Simulation summary

According to r²SCAN, orthorhombic CN$_{4}$Si$_{2}$ (Aea2) has a longest distance from Si to its first shell of neighbours of 1.728 Å. According to PBEsol, TiRh2Ge2 (I4/mmm) (+2% biaxial strain in the (001) plane) has a lowest optical phonon at the zone centre (negative if imaginary) of 62.84 cm⁻¹. At the LDA level, monoclinic SSb$_{2}$SeTe (P2$_{1}$/m) (remark: doubtful: it includes the strain energy of another functional's geometry) shows a formation energy of -0.22 eV per atom. According to HSE06, Heusler Co$_{2}$SiTi has a density of states within about 0.2 eV of the Fermi level of 0.129 states/eV per atom, a spin polarisation near the Fermi level of 100 % and a largest spin moment on one atom of 1.385 μB. At the PBEsol level, hexagonal AsIn$_{3}$Sb$_{2}$ (P6$_{3}$mc) (remark: without LO-TO splitting) shows a highest zone-center phonon of 203 cm⁻¹. According to PBEsol, trigonal GaO$_{3}$Si (P$\bar{3}$1m) has a lowest optical phonon at the zone centre (negative if imaginary) of 182.9 cm⁻¹, a mean electronic relative permittivity of 3.553, a mean lattice thermal conductivity at 300 K of 40.01 W/(m K), a lattice thermal conductivity across the c axis at 300 K of 46.20 W/(m K), a lattice thermal conductivity along the c axis at 300 K of 27.64 W/(m K) and a mean lattice thermal conductivity at 300 K with a single isotope of each element of 40.53 W/(m K). According to r²SCAN, quaternary Heusler MnCoNiSn (F-43m) (-0.5% biaxial strain in the (001) plane) (remark: without LO-TO splitting) has a highest zone-center phonon of 238 cm⁻¹. According to PBEsol, rhombohedral C$_{2}$GeSi$_{11}$ (R3m) (uniaxial strain ε = -2.4% along [0001]) (remark: without LO-TO splitting) has a highest zone-center phonon of 741 cm⁻¹. At the HSE06 level, rhombohedral KO$_{3}$Ta (R$\bar{3}$) (remark: without LO-TO splitting) shows a highest zone-center phonon of 801 cm⁻¹. Experimentally, KO3Ta (Pm-3m) has a highest zone-centre phonon of 543 cm⁻¹ (powder, 300 K, infrared reflectivity). According to GAM, rhombohedral C$_{4}$Ge$_{7}$Si$_{3}$ (R3m) has a computed band gap of 0.00 eV. At the vdW-DF-cx level, rhombohedral InC$_{3}$O$_{6}$H$_{3}$ (R3m) shows a computed band gap of 2.27 eV. According to LDA, TaV2Ru (F-43m) has a density of states within about 0.2 eV of the Fermi level of 0.589 states/eV per atom and a mean Fermi velocity of 4.727 10⁵ m/s. At the PBEsol level, tetragonal Ca$_{3}$Hf$_{2}$O$_{7}$ (I4/mmm) shows a computed band gap of 3.44 eV. According to r²SCAN, CdHg3SeTe3 (Amm2) has a volume of 33.9 Å³ per atom. At the BEEF-vdW level, orthorhombic C$_{3}$Si$_{2}$Sn$_{3}$ (Fmm2) (with the lattice vectors of Ge$_{3}$Si$_{2}$C$_{3}$) shows a density of states within about 0.2 eV of the Fermi level of 0.108 states/eV per atom. According to r²SCAN, tetragonal MgO$_{4}$W (I4$_{1}$/a) (remark: doubtful) has a hole mass (harmonic mean over directions) of 1.852 m_e. According to LDA, hexagonal AsCuZn (P6$_{3}$mc) has a volume of 17.1 Å³ per atom. At the TPSS level, rhombohedral AsCd$_{2}$Li$_{2}$P (R3m) (remark: doubtful: it includes the strain energy of another functional's geometry) shows a formation energy of -0.46 eV per atom. At the PET-OMAD-S (machine-learned potential) level, cubic GeHf (Fm$\bar{3}$m) shows a Poisson's ratio (Hill average) of 0.286, a longitudinal speed of sound in a polycrystal of 4.327 km/s, a transverse speed of sound in a polycrystal of 2.371 km/s and an elastic Debye temperature of 293.4 K. At the HSE06 level, MgPb4TeS3Se (Cm) shows a volume of 27.2 Å³ per atom. At the PBEsol level, orthorhombic AgNiY$_{2}$ (Amm2) shows a formation energy of -0.33 eV per atom. At the r²SCAN level, BaAgAuS2 (Cmme) shows a volume of 23.4 Å³ per atom. At the PBEsol level, monoclinic CaO$_{2}$ (C2/c) shows a volume of 12.2 Å³ per atom. According to MACE-MPA-0 (machine-learned potential), 8H-SZn (-1.2% (10$\bar{1}$0) biaxial strain) has a volume of 19.9 Å³ per atom. When unstrained SZn (8-layer polytype, P63mc) is measured, the volume is 19.71 Å³/atom (diffraction). At the revTPSS level, LaZnAl (P4/nmm) shows a volume of 22.2 Å³ per atom. According to SevenNet-l3i5 (machine-learned potential), orthorhombic HfN$_{4}$NbZr$_{2}$ (Pmmm) has a formation energy of -1.56 eV per atom. At the PBEsol level, Zn2SeTe (R3m) shows a volume of 25.1 Å³ per atom. According to PBEsol, rhombohedral Ga$_{2}$O$_{3}$ (R3m) (-0.5% (0001) biaxial strain) has an energy relative to the unstrained cell of 0.861 meV/atom and a mean in-plane stress, positive in tension of -2.453 GPa. According to BEEF-vdW, tetragonal Ga$_{3}$Ni$_{2}$Pt (P4/mmm) has a lowest optical phonon at the zone centre (negative if imaginary) of 50.95 cm⁻¹. At the MACE-MPA-0 (machine-learned potential) level, orthorhombic Ca$_{2}$MgO$_{4}$Sr (Cmmm) (remark: doubtful: the cell and its end members may not have kept one structure) shows an energy of mixing from Ca3MgO4 and Sr3MgO4 in the Cmmm structure of 3.380 meV/atom. According to LDA, monoclinic GaHf$_{4}$In (C2/m) (with the lattice vectors of Ti$_{4}$InGa) has a density of states within about 0.2 eV of the Fermi level of 0.554 states/eV per atom. According to r²SCAN, trigonal Pd$_{2}$Tl$_{3}$ (P$\bar{3}$m1) has a density of states within about 0.2 eV of the Fermi level of 0.288 states/eV per atom.